Calculated properties

[r2SCAN meta-GGA] Sc4MgHfOs4 in P4/mmm: enthalpy of formation = -0.48 eV atom⁻¹
[r2SCAN+U] Zr2TiO3 in P-62m: compression modulus = 185 GPa
[r2SCAN+rVV10] Cu2CdGeTe3S in Cm: modulus of rigidity (G) = 24 GPa, Young's modulus of elasticity = 63 GPa
[Ziman's formula (on r2SCAN's electron-phonon coupling, with PBEsol's spin-orbit correction)] GeSbTe3 in R3m: r2SCAN phonon-limited temperature coefficient of resistivity α at room temperature with any correction for spin-orbit coupling = 0.341 % per K
[a model fitted to full electron-phonon transport (PBEsol, on bands fitted to HSE06's)] Be2AsN3 in Imm2, carriers: holes (remark: not converged): optimal orientation-averaged p-type S²σ from a model fitted to full e-ph matrix elements = 50 μW/(cm K²)
[r2SCAN meta-GGA] Li5Al10Nb3V2N20 in P2_1/m: computed band gap = 0.59 eV
[Boltzmann equation in r2SCAN+U] LiAgCo2O4 in P6_3/mmc, temperature: 300: Tr(κ_ph)/3 at room temperature from the phonon Boltzmann equation at the r2SCAN+U level = 35.72 W/(m K), lowest directional κ_L at room temperature (r²SCAN+U) = 8.95 W/(m K), ratio of the largest to the smallest principal lattice thermal conductivity at room temperature in r2SCAN with a Hubbard U correction = 5.5, mean relative phonon linewidth at room temperature (r2SCAN+U) = 1.0 %, proportion of κ_lat due to intermode phonon tunnelling at room temperature (Boltzmann transport, r²SCAN+U) = 0.00 %
[Ziman's formula (on r2SCAN's electron-phonon coupling, with PBEsol's spin-orbit correction)] Ta6GaAl3 in Amm2, spin-orbit: if heavy: r2SCAN phonon-limited temperature coefficient of resistivity α at room temperature with any correction for spin-orbit coupling = 0.365 % per K
[r2SCAN meta-GGA] chalcopyrite MgSiAs2 in I-42d: fully quasi-harmonic mean linear thermal expansivity at room temperature computed with r2SCAN = 5.1 ×10⁻⁶ K⁻¹, degree of cancellation of the positive thermal expansivity contribution by negative-γ phonon modes at room temperature (r2SCAN meta-GGA) = 21 %, lowest principal thermal expansivity at room temperature from r²SCAN = -2.8 ×10⁻⁶ K⁻¹, r2SCAN linear thermal expansion coefficient (LTEC) along the direction of maximum expansion at room temperature = 8.9 ×10⁻⁶ K⁻¹, coefficient of linear thermal expansion α along the lowest-expansion axis (300 K, r²SCAN) = -2.8 ×10⁻⁶ K⁻¹
[r2SCAN meta-GGA] FeNi4 in I4/m: crystal density = 8.95 g/cm³, E_compound − E_competing phases = 44 meV per atom, atomization energy per atom = 4.72 eV atom⁻¹, Fermi-level density of states = 1.01 per eV per atom [experimental value: Fe0.2Ni0.8 (alloy, fcc, Fm-3m): density 8.65 g/cm³ (298 K)]
[r2SCAN+U] Ca3WO6 in P21/c: V/N = 12.8 Å³/atom [experimental value: volume 12.91 Å³/atom (diffraction)]
[DFT (PBEsol)] Mg3Ir2 in I4/mmm: enthalpy of formation = -0.22 eV atom⁻¹
[r2SCAN meta-GGA] Hf6N5 in C2/m: width of the hyperbolic energy window = 0.00 eV, metric chroma (C*) = 4, L* value = 86, CIELAB a* = -2, b* value = 3, lowest plasma energy E_p over electric-field directions = 3.54 eV
[HSE06 hybrid DFT] PtGe2O5 in Pnma: computed E_g^dir = 2.72 eV, crystal density = 5.13 g/cm³
[DFT (PBEsol)] HfTaW2C in P4/mmm: net magnetic moment μ = 0.00 μB per atom
[Boltzmann equation in PET-MAD, on a structure that the potential relaxed and DFT didn't] Y2W3O12 in C2/c, temperature: 300: Tr(κ_L)/3 at room temperature (BTE, ML interatomic potential) = 1.33 W/(m K), largest principal value of the lattice thermal conductivity tensor at room temperature (machine learning interatomic potential, phonon BTE) = 1.39 W/(m K), lattice thermal conductivity along the least conductive direction at room temperature (BTE, machine-learned potential) = 1.22 W/(m K), MLIP-based Boltzmann-transport lattice thermal conductivity anisotropy (highest/lowest direction) at room temperature = 1.14, direction-averaged LTC in the isotopically pure limit at room temperature (MLP-based phonon BTE) = 1.33 W/(m K), mean relative phonon linewidth at room temperature (BTE, machine-learning potential) = 3.49 %